In the lab, undoped O8Ta2Zn3 (C2/c) shows a band gap of 4.5 eV (powder, UV-Vis diffuse reflectance).
Task: estimate the DFT (PBEsol) result for cobalt substituting for tantalum in O8Ta2Zn3 [C2/c] (1 in 4) (remark: doubtful).
Answer: calculated largest spacing between adjacent energy levels near the Fermi level 0.854 eV

Task: estimate the WC result for tungsten substituting for tantalum (next to 2 Nb, 8 Ta and 4 V) in NbTa3V [C2/m] (16.7% W).
Answer: density of electronic states g(E) within roughly 0.4 eV on either side of the Fermi level 1.301 states/eV per atom

Task: estimate the DFT-LDA result for a (11-20) slab of AsSc2Se (about 10 Å thick ({110} on the underlying cubic axes), with Bi for the outermost Sc).
Answer: density of electronic states g(E) within roughly 0.2 eV on either side of the Fermi level 0.321 states/eV per atom

Task: estimate the r2SCAN meta-GGA result for tungsten substituting for molybdenum in Chevrel-phase BiMo6Se8 (1 in 12).
Answer: mean distance between the dopant and its 9 nearest neighbours 2.640 Å

Q: What does HSE06 hybrid DFT give for the (11-20) surface of CoRhF6 [R-3] (5.0 Å film)?
A: The CBM depth below vacuum is 6.73 eV.

Task: estimate the HSEsol result for a GeLaTa(100) slab [P4/nmm] (6.1 Å film).
Answer: density of electronic states g(E) within roughly 0.2 eV on either side of the Fermi level 0.869 states/eV per atom

Task: estimate the DFT (PBEsol) result for Ti substituting for Ta in TaIr2 [Pnma] (1 in 8).
Answer: density of electronic states g(E) within roughly 0.4 eV on either side of the Fermi level 0.569 states/eV per atom

Q: What does r2SCAN+rVV10 give for a neutral aluminum-on-titanium antisite defect (site 5 of 6) in AlCu5Ti6 [P4mm] (48-atom cell, from the pure elements)?
A: The formation enthalpy is -0.07 eV.

Q: What does EV93 give for a Gd2S3-type yttrium(III) oxide(001) slab (19.2 Å film)?
A: The valence band maximum below the vacuum level is 3.72 eV.

Task: estimate the r2SCAN+SOC result for a neutral missing platinum atom (next to 1 Ni, 8 Pt and 3 Zn) in NiPt6Zn2 [Fmmm] (27-atom cell).
Answer: density of electronic states g(E) within roughly 0.4 eV on either side of the Fermi level 0.830 states/eV per atom

Task: estimate the HISS+SOC result for AuCaSnY [F-43m].
Answer: calculated band gap E_g 0.00 eV

Task: estimate the HSE06 hybrid DFT result for a BaHfSe3(001) slab [Cmcm] (13.0 Å film).
Answer: CBM depth below vacuum 3.53 eV

Task: estimate the DFT (PBEsol) result for a BrI2La(010) slab [P2_1/m] (11.4 Å film).
Answer: CBM depth below vacuum 3.57 eV

Q: What does r2SCAN meta-GGA give for a neutral iridium-on-zinc antisite defect in Fe2IrZn [Cmmm] (32-atom cell, from the pure elements) (remark: doubtful: it relaxed to a cell whose proportions differ from the given one's by over 8%)?
A: The formation enthalpy is 0.05 eV.

Q: What does HSE06 hybrid DFT give for AsMnO6Sr [P312]?
A: The max. atomic spin moment m_s is 2.540 Bohr magnetons.

Q: What does DFT (PBEsol) give for silicon substituting for arsenic in ordered YAs0.25Sb0.75 [Cmmm] (1 in 4)?
A: The density of electronic states g(E) within roughly 0.4 eV on either side of the Fermi level is 0.223 states/eV per atom.